compound & symmetry & case & functional & remark & result & experiment \\
\hline
stishovite (SiO₂) & P4₂/mnm & at 5 GPa & GGA-PBEsol & - & computed VBM–CBM gap 5.6 eV & SiO2 (P42/mnm) at ambient pressure: optical gap = 8.75 eV (single crystal, 290 K, optical absorption threshold) \\
Ti₂ZrN₃ & P-3m1 & +1.5% uniaxial strain along [0001] & LAK & - & computed VBM–CBM gap 0.0 eV & - \\
HfTi₂BaO₆ & R32 & - & SevenNet-l3i5 (machine-learned potential) & - & lowest optical phonon frequency at Γ (imaginary shown as negative) -197.8 cm⁻¹ & - \\
ordered Ge₀.₈₇₅Si₀.₁₂₅ & Pmm2 & - & LDA & - & lowest optical phonon frequency at Γ (imaginary shown as negative) 76.95 cm⁻¹ & - \\
Al₂Mg₃N₄ & C2/c & +3% uniaxial strain along [001], other dimensions held & PBE0 & - & computed smallest valence-to-conduction band gap at the same k-point 4.366 eV & - \\
RuCoPtSi6 & Imm2 & +1% biaxial strain in the (100) plane & r²SCAN & - & computed VBM–CBM gap 0.0 eV & - \\
ordered Sc₀.₅In₀.₅N & R-3m & - & r²SCAN & - & hole eff. mass (directional harmonic avg.) 0.426 mₑ; isotropic shear modulus μ (Hill approximation) 126.3 GPa; VRH Young's modulus 312.8 GPa; elastic stiffness constant C11 394.9 GPa; elastic stiffness constant C12 113.0 GPa & - \\
BiAlO₃ & R-3 & - & HSE & - & computed VBM–CBM gap 4.0 eV & - \\
Mn₅Li₄Sb₃O₁₆ & Cm & - & PBE+U & - & total magnetic moment per atom 0.8 μ_B/atom & - \\
NbZrBa₂O₆ & P4/mmm & - & SevenNet-0 (machine-learned potential) & - & elastic stiffness constant C44 62.65 GPa & - \\
B1 MgO & - & - & PBE0 & - & computed smallest valence-to-conduction band gap at the same k-point 7.242 eV & band gap = 7.7 eV (rock salt) \\
InSbTe₃ & - & two-dimensional (2D) nanosheet, on the lattice of BiSbTe3 & GGA-PBEsol & - & mean NN distance 2.970 Å; thickness between the outermost atoms 6.972 Å; average In-site bond length (6 nearest neighbors) 3.006 Å & - \\
VCdN₂ & R-3m & - & MACE-MPA-0 (machine-learned potential) & - & V/N 11 Å³/atom & - \\
GaBP₂ & R3m & +1% biaxial strain in the (0001) plane & HSE06@PBE & - & computed smallest valence-to-conduction band gap at the same k-point 1.897 eV & - \\
Fe₃C & Pnma & -0.8% biaxial strain in the (001) plane & PET-OMat-S (machine-learned potential) & - & strain energy per atom 1.334 meV atom⁻¹; avg. in-plane stress (+ = tension) -2.831 GPa & - \\
half-Heusler FeTaSb & - & +3% uniaxial strain along [110], other dimensions held & LDA+SOC & doubtful & CBM effective mass 0.35 mₑ & - \\
Ti₇Hf₂ & Amm2 & +1% uniaxial strain along [100] & AM05 & - & V/N 18 Å³/atom & - \\
ordered W₀.₅Mo₀.₅SeTe & P-6m2 & - & PBE+D3(BJ) & - & hole eff. mass (directional harmonic avg.) 0.769 mₑ & - \\
4H-SnS₂ & - & - & HSE06@PBE & - & computed smallest valence-to-conduction band gap at the same k-point 2.196 eV & SnS2 (CdI2 type, P-3m1): smallest direct gap = 2.88 eV (single crystal, forbidden direct transitions, optical absorption) \\
cubic spinel SnCd₂O₄ & - & - & r²SCAN & - & compression modulus 148 GPa & - \\
delafossite CuAlO2 & R-3m & +1.6% biaxial strain in the (0001) plane, other dimensions held & rigid-ion Morse (force field) & - & strain energy per atom 5.974 meV atom⁻¹; avg. in-plane stress (+ = tension) 5.864 GPa & - \\
hexagonal HgO & - & - & HSE06@PBE & - & computed smallest valence-to-conduction band gap at the same k-point 2.357 eV & - \\
TiC₃O₈ & C2 & - & GGA-PBEsol & doubtful & CBM effective mass 2.58 mₑ & - \\
AgCuCoSn & F-43m & - & LDA & - & total magnetic moment per atom 0.0 μ_B/atom & - \\